Calculated properties

crystal	space group	system	functional	remark	result	observed
TiZrSr2O6	P4/mmm, No. 123	-	DD-r2SCANH	-	theoretical direct band gap 4.193 eV; median energy of optical excitations 9.617 eV	-
InZr4Lu	Cmmm, No. 65	-	r2SCAN	-	cell volume per atom 23.8 A^3/atom	-
Cd5TaSc4	P4/mmm, No. 123	-	HSE06	without LO-TO splitting	ω_max(Γ) 201 cm-1	-
AsTe	Fm-3m	+0.5% uniaxial strain along [001]	r2SCAN	-	ρ_calc 6.518 g/cc; average nearest-neighbour interatomic distance 2.949 Å; smallest first-neighbour distance of arsenic 2.949 Å; longest center-to-vertex distance in the As coordination polyhedron 2.967 Å; ⟨ε⊥⟩ -0.094 %	-
ReSnNb2Se8	Cm, No. 8	+2.25% uniaxial strain along [010]	r2SCAN+rVV10	-	energy relative to the unstrained structure 3.606 meV/atom; uniaxial tensile stress (negative in compression) 2.251 GPa	-
CdMg2I6	C2/m, No. 12	-	MACE-MPA-0+D3(BJ) (machine-learned potential)	without LO-TO splitting	ω_max(Γ) 243 cm-1	-
PdTe2Br6	P-1, No. 2	-	r2SCAN+D3(BJ)	-	me* 0.83 m_0	-
Heusler Ni2MnSb	Fm-3m, No. 225	-	PET-OMat-S (machine-learned potential)	-	cell volume per atom 13.9 A^3/atom	volume 13.50 Å³/atom (diffraction)
AlNbO4 (aluminum niobate)	Cmcm, No. 63	on the lattice of AlVO4	DD-RSH-CAM	-	theoretical direct band gap 6.555 eV	-
Ag3NiHf8	P4/mmm, No. 123	-	PET-OMat-S (machine-learned potential)	-	minimum optical phonon frequency ω_min at the Γ point (imaginary modes negative) 30.81 cm-1	-
α-PbO2	Pbcn	+1.6% uniaxial strain along [001]	r2SCAN	-	cell volume per atom 13.9 A^3/atom	unstrained PbO2 (Pbcn): volume 13.49 Å³/atom (diffraction)
ZrTiPd2	P4/mmm	-1.5% biaxial strain in the (001) plane, other dimensions held	MS-PBEl	-	theoretical band gap Eg 0.00 eV	-
NiLaSb	P6_3/mmc, No. 194	+3.6% biaxial strain in the (10-10) plane, other dimensions held	r2SCAN	-	average nearest-neighbour interatomic distance 2.820 Å; smallest first-neighbour distance of antimony 2.583 Å; longest center-to-vertex distance in the Sb coordination polyhedron 2.588 Å	-
Pt6ZnSb	P4/mmm	+2.4% biaxial strain in the (001) plane	HSE06	-	theoretical band gap Eg 0.00 eV	-
IrKTe2	R-3m, No. 166	-	LDA	doubtful	mh* (harmonic average over directions) 1.200 m_0	-
W3NbSe5Te3	P3m1, No. 156	+3% uniaxial strain along [0001], other dimensions held	MGGAC	doubtful: the run may have ended in a false, metastable or unconverged electronic or spin state	near-Fermi-level density of states (DOS, window half-width ≈ 0.4 eV) 0.239 states/eV per atom	-
Au2Ba4O	P2_1/m, No. 11	-	MACE-MPA-0 (machine-learned potential)	-	G_VRH 7.80 GPa; VRH Young's modulus 20.44 GPa; Hill-averaged Poisson ratio 0.311; polycrystalline longitudinal sound velocity 2.214 km s⁻¹; transverse acoustic velocity vT in polycrystalline form 1.159 km s⁻¹; θD from the mean sound velocity 113.6 K	-
NiV5	P6_3/mmc, No. 194	+1.8% shear strain between [1-100] and [0001]	MACE-MPA-0 (machine-learned potential)	-	energy relative to the unstrained structure 0.563 meV/atom; shear component of the stress tensor 0.764 GPa	-
TiAu2Al	P4/mmm	-	r2SCAN-L	-	near-Fermi-level density of states (DOS, window half-width ≈ 0.2 eV) 0.528 states/eV per atom; Fermi velocity averaged over the Fermi surface 5.561 10⁵ m/s; spin polarization near EF 17.23 %; max. atomic spin moment ms 0.799 Bohr magnetons	-
WYN3	Pmc2_1, No. 26	-	PET-MAD-S 1.6 (machine-learned potential)	-	E_form -1.23 eV/atom	-
C3H6Cl6Si3	P-1, No. 2	at 2 GPa	PET-OMat-S+D3(BJ) (machine-learned potential)	-	cell volume per atom 14.5 A^3/atom	C3H6Cl6Si3 (P-1) at ambient pressure: volume 17.37 Å³/atom (293 K, diffraction)
C24H12F6	P-1	-	HSE06+D3(BJ)	-	theoretical direct band gap 2.431 eV	-
VNiF6	R-3, No. 148	-	r2SCAN	not the ground state	cell volume per atom 11.8 A^3/atom	-
Li2GeTe3	Imm2, No. 44	-	HSE06	-	cell volume per atom 30.1 A^3/atom	-